First-principles data

mBJ predicts that In₂GaAlO₆ [No. 187] has a calculated direct band gap of 4.256 eV.
PBEsol+D3(BJ) predicts that Li₄SrN₂ [No. 141] ((001) biaxial strain, ε = -1%) has a hole effective mass m_h* harmonically averaged over directions of 3.972 m₀.
GGA-PBE gives Co3Fe2Ni5 [P4/mmm] a cell volume per atom of 11 A^3/atom.
DFT-LDA predicts that MgZnGe₂O₆ [No. 146] (-2.4% uniaxial strain parallel to [11-20]) has a calculated direct band gap of 3.116 eV.
MACE-MPA-0 (machine-learned potential) predicts that PbIn9 [C2] has a formation energy from the elements of 0.0 eV atom⁻¹.
GGA-PBEsol gives La2ScVO6 [P4/mmm] a formation energy from the elements of -3.2 eV atom⁻¹.
MACE-MPA-0 (machine-learned potential) predicts that InGaSeTe [No. 8] ((100) biaxial strain, ε = -0.5%) has a cell volume per atom of 26 A^3/atom.
HSE predicts that Tl₂AuInCl₆ [No. 164] has a calculated VBM–CBM gap of 3.5 eV.
AM05 gives a sheet of SnCdSSe (remark: doubtful) an ionization energy of 4.0 eV.
GGA-PBEsol gives a sheet of AlBr3 (on the lattice of IrBr3) an electron affinity of 3.0 eV.
In experiments on Fe3Se4 (C2/m), the formation enthalpy is -212.2 kJ/mol. GGA-PBEsol predicts that triiron tetraselenide (Fe₃Se₄) [No. 12] (FM state) has a formation energy from the elements of -0.3 eV atom⁻¹.
WC gives MgScGaO₄ [No. 160] a calculated direct band gap of 3.261 eV.
GGA-PBEsol gives Cd₂SbCl [No. 156] (remark: without LO-TO splitting) a highest-frequency Γ mode without LO–TO splitting of 203 cm-1.
r²SCAN+rVV10 gives Pb₂HfTiO₆ [No. 38] (remark: doubtful) a m_e* of 1.22 m₀.
In experiments on unstrained TiRu (Pm-3m), the volume is 14.42 Å³/atom (diffraction). MACE-MPA-0 (machine-learned potential) gives B2 TiRu [Pm-3m] (+3.6% biaxial strain in the (111) plane) a cell volume per atom of 15 A^3/atom.
GGA-PBE gives BST50 (BaSrTi₂O₆) [No. 99] (remark: without LO-TO splitting) a highest-frequency Γ mode without LO–TO splitting of 769 cm-1.
EAM (force field) gives Fe₃Co₈Pd [No. 10] ((010) biaxial strain, ε = -1%) a strain energy per atom of 0.756 meV atom⁻¹ and an avg. in-plane stress (+ = tension) of -1.075 GPa.
LDA (VWN) predicts that HfTaSi₂ [No. 166] (+1% uniaxial strain parallel to [11-20]) has a density of electronic states g(E) within roughly 0.2 eV on either side of the Fermi level of 0.552 states/eV per atom and an average band velocity magnitude at E_F of 4.668 10⁵ m/s.
In the lab, NbN (hexagonal epsilon-NbN, P63/mmc) shows a transverse speed of sound of 4.91 km/s (ceramic, 300 K, ultrasonic interferometry) and a Debye temperature of 738 K (ceramic, 300 K, from elastic constants, ultrasonic interferometry). GGA-PBE predicts that anti-NiAs-type niobium nitride (initialized in the NiAs-type phase) has a transverse elastic wave velocity in the polycrystal of 4.718 km s⁻¹ and a Θ_D (elastic) of 703.0 K.
RPBE gives KCuTiN₂ [No. 115] (remark: doubtful: it includes the strain energy of another functional's geometry) a formation energy from the elements of -0.4 eV atom⁻¹.
PBEsol0 predicts that SnSi7 [P-43m] has a calculated VBM–CBM gap of 1.3 eV.
GGA-PBE gives W₂AgNi [No. 47] a cell volume per atom of 15 A^3/atom.
GGA-PBE predicts that InGaPAs [No. 156] (remark: doubtful) has a VRH shear modulus G of 28.30 GPa, a Young's modulus E in the Hill approximation of 72.96 GPa, a second-order elastic constant C11 of 92.68 GPa, a second-order elastic constant C12 of 44.26 GPa, a second-order elastic constant C13 of 29.83 GPa and a second-order elastic constant C33 of 127.4 GPa.
PET-MAD-S 1.6 (machine-learned potential) gives LaAgZn [P-6m2] (+2% uniaxial strain along [11-20]) a cell volume per atom of 23 A^3/atom.